Bi2CoMnO6 in R3 by r²SCAN+U => volume 12.1 Å³ per atom
AgBiNi2O5 in Pmc21 by r2SCAN => volume 12.0 Å³ per atom
KY2BiS6 in No. 8 by HSE06+D3 => volume 25.6 Å³ per atom
HgCdTe2 in No. 160 by r²SCAN+rVV10 => volume 34.7 Å³ per atom
KN3 in No. 12 by r2SCAN => volume 16.7 Å³ per atom [observed: KN3 (I4/mcm): volume = 16.62 Å³/atom (diffraction)]
La4Mn3O12 in No. 87 by PBE => volume 12.1 Å³ per atom
half-Heusler TiIrAs by r2SCAN => volume 17.1 Å³ per atom
BeAlB2 in No. 160 by r2SCAN => volume 9.2 Å³ per atom
TlTaSe3 in No. 62 by r2SCAN => volume 26.7 Å³ per atom
FeV2S6 in No. 12 by r2SCAN => volume 18.5 Å³ per atom
Co3Fe2GeO8 in No. 160 by r²SCAN+U => volume 10.5 Å³ per atom
Lu2SeF4 in No. 127 by r2SCAN => volume 17.6 Å³ per atom